Simulation summary

monoclinic Na2Zn3F8 [C2/m, no. 12] by r2SCAN => volume 13 Å³ per atom
rhombohedral La4Ir2I [R-3m, no. 166] by r2SCAN+D4 => volume 33 Å³ per atom
HgZn3Se4 [Pmn21] by r2SCAN+rVV10 => volume 24 Å³ per atom
Ti6Ge5 [Ibam] by r2SCAN+rVV10 => volume 16 Å³ per atom [expt.: volume 16.00 Å³/atom (diffraction)]
monoclinic AgCu7Ge8O8N8 [Cm, no. 8] by r2SCANh => volume 13 Å³ per atom
In2Mo3O12 [Pbcn] by r2SCAN => volume 19 Å³ per atom
HgB2C8N8 [P-3m1] by HSE06+D3 => volume 16 Å³ per atom
tetragonal ZrWO4 [I4_1/amd, no. 141] by r2SCAN+U => volume 11 Å³ per atom
rhombohedral CaNiPd3O8 [R-3m, no. 166] by r2SCAN+U => volume 13 Å³ per atom
tetragonal CuHgSe2 [I-42d, no. 122] by r2SCAN+rVV10 => volume 24 Å³ per atom
monoclinic Rb3Au3I8 [C2/c, no. 15] by r2SCAN+rVV10 => volume 39 Å³ per atom
orthorhombic Zr3Ga3Al [Cmcm, no. 63] by r2SCAN => volume 19 Å³ per atom